{"formula": "Ti4SnN3", "sg": "P6_3/mmc", "xc": "r²SCAN", "atomic volume [Å3/atom]": 11.8}
{"formula": "Zr4AsTe5", "sg": "C2/m", "xc": "r²SCAN", "atomic volume [Å3/atom]": 28.6}
{"formula": "hafnium dibromide", "sg": "R3m", "xc": "HSE06+D3", "atomic volume [Å3/atom]": 22.9}
{"formula": "RbLaO2", "sg": "R-3m", "xc": "r²SCAN", "atomic volume [Å3/atom]": 19.8, "lab value": "volume = 19.82 Å³/atom (diffraction)"}
{"formula": "RbBiSiS4", "sg": "P2_1/c", "xc": "r²SCAN", "atomic volume [Å3/atom]": 27.3, "lab value": "volume = 26.63 Å³/atom (153 K, diffraction)"}
{"formula": "La2CoIrO6", "sg": "P21/c", "xc": "r²SCAN", "atomic volume [Å3/atom]": 12.4}
{"formula": "Rb3TbI6", "sg": "C2", "xc": "r2SCAN+rVV10", "atomic volume [Å3/atom]": 51.0}
{"formula": "CaPd4Si3", "sg": "P21/m", "xc": "r²SCAN", "atomic volume [Å3/atom]": 16.6}
{"formula": "YIn2Sn", "sg": "P4/mmm", "xc": "GGA-PBEsol", "atomic volume [Å3/atom]": 24.2}
{"formula": "3R-tantalum carbosulfide", "xc": "optB86b-vdW", "atomic volume [Å3/atom]": 15.9}
{"formula": "Tl2MnSnSe4", "sg": "I-42m", "xc": "r2SCAN+rVV10", "atomic volume [Å3/atom]": 27.2}
{"formula": "alpha-strontium aluminate", "xc": "r2SCANh", "atomic volume [Å3/atom]": 13.6, "lab value": "volume = 13.71 Å³/atom (diffraction)"}